Q: What does r²SCAN give for Hf₃Ge₂ in No. 127?
A: The a-axis lattice constant is 7.118 Å and the length of lattice vector c is 3.706 Å.
In experiments on it, a = 7.06, c = 3.72 Å (U3Si2 type).

Q: What does HSE06 with spin-orbit coupling give for tetragonal BiOCl in P4/nmm (on the r2SCAN+rVV10 structure)?
A: The theoretical direct gap E_g^dir is 3.74 eV.
In the lab, it shows a smallest direct gap of 3.5 eV (298 K, optical absorption).

Task: estimate the PBEsol result for wulfenite (MoPbO₄) in No. 88.
Answer: bulk modulus B_0 74 GPa
Experiment gives MoPbO4 (I41/a) a bulk modulus of 72.4 GPa (wulfenite, single crystal, 298 K, adiabatic).

Task: estimate the PBE+D3 result for BeTe in F-43m.
Answer: rigidity modulus μ of the isotropic aggregate 42.8 GPa, isotropic Young's modulus 104 GPa, effective isotropic Poisson ratio 0.218, c11 103 GPa, c12 41.2 GPa and c13 41.2 GPa
In the lab, BeTe (F-43m) shows a C11 of 89 GPa (film, Raman frequencies of folded acoustic phonons).

Task: estimate the PBE0 result for Hg₃AsS₄Cl in No. 186.
Answer: a-axis lattice constant 7.488 Å and length of lattice vector c 9.747 Å
In experiments on it, a = 7.45, c = 9.022 Å (single crystal, 293 K, single-crystal X-ray diffraction).

Task: estimate the PET-OMATPES (a learned potential that was trained on r²SCAN), at its own relaxed structure and not DFT's result for monoclinic WO₂ in No. 14.
Answer: heat of formation -2.00 eV atom⁻¹
As measured, it has a formation enthalpy of -2.04 eV/atom (298 K).

Q: What does RPBE give for manganosite (MnO)?
A: The Mn spin moment is 4.11 Bohr magnetons.
In experiments on it, the ordered moment is 4.58 μB (for Mn).

Q: What does vdW-DF-cx give for iridarsenite (IrAs₂)?
A: The a-axis lattice constant is 6.071 Å, the cell parameter along the b axis is 6.089 Å, the length of lattice vector c is 6.183 Å and the unit-cell angle β is 113.21 °.
Measurements on IrAs2 (P21/c) find a = 6.055, b = 6.072, c = 6.159 Å (powder, on the paper's own axes).